Computed values

compound; space group; system; experiment; method; volume [Å³ per atom]
Co2Ir3NiAl6; Pm; -; -; DFT (r2SCAN); 13
B2 PdCu; -; -; volume = 13.34 Å³/atom (diffraction); PET-OMat-S (machine-learned potential); 14
Hf4NbCN4; R3m; -; -; DFT-PBEsol; 11
CdHgTiSe4; I-4; -; -; DFT-PBEsol; 27
Se2S; P1; -; -; r2SCAN+rVV10; 29
silver aluminum sulfide (AgAlS2); Fdd2; -; AgAlS2 (P3m1): volume = 18.14 Å³/atom (diffraction); DFT-PBEsol; 21
ZnTl3AsSe4; P1; +0.5% biaxial strain in the (001) plane; -; hybrid DFT (HSE06); 30
tribromofluoromethane (CBr3F); Pnma; under an applied pressure of 6 GPa; -; rVV10; 20
bismuth sulfide (Bi2S3); P31c; -; Bi2S3 (Pnma): volume = 25.11 Å³/atom (diffraction); DFT-PBEsol; 25
ordered Mg0.5Zn0.5Se; Cm; -; -; DFT-PBEsol; 24
Mg3HgSe2Te2; Amm2; -; -; hybrid DFT (HSE06); 30
Ti2FeNi9; P4/mmm; -; -; hybrid DFT (HSE06); 11
V2PdSi2; P4/mbm; -0.75% biaxial strain in the (001) plane; -; DFT (r2SCAN); 13
Zr4TaN4; I4/m; (001) in-plane biaxial strain of +3%; -; PET-OMat-S (machine-learned potential); 14
PtCu6Tl; P-6m2; -; -; PET-OMat-S (machine-learned potential); 14
Mn5In; Cmmm; uniaxial strain ε = -2% along [010]; -; DFT-PBEsol; 12
V2Mo3; R-3m; -; -; DFT (LDA); 14
WMoO5; Pmma; -; -; DFT-PBEsol; 12
K2SBr3F3; Fmm2; -; -; DFT (r2SCAN); 26
PtAl; P63/mmc; -; -; OFR2; 16
K2SF2Cl4; I4/mmm; -; -; SevenNet-l3i5 (machine-learned potential); 25
KScIn2Br6; R3; R3 order with 60% unlike pairs; -; DFT-PBEsol; 35
ordered Mg0.4Hg0.6S; I-4m2; -; -; DFT (r2SCAN); 25
CGe14Si; P3m1; -; -; GFN1-xTB (tight binding); 23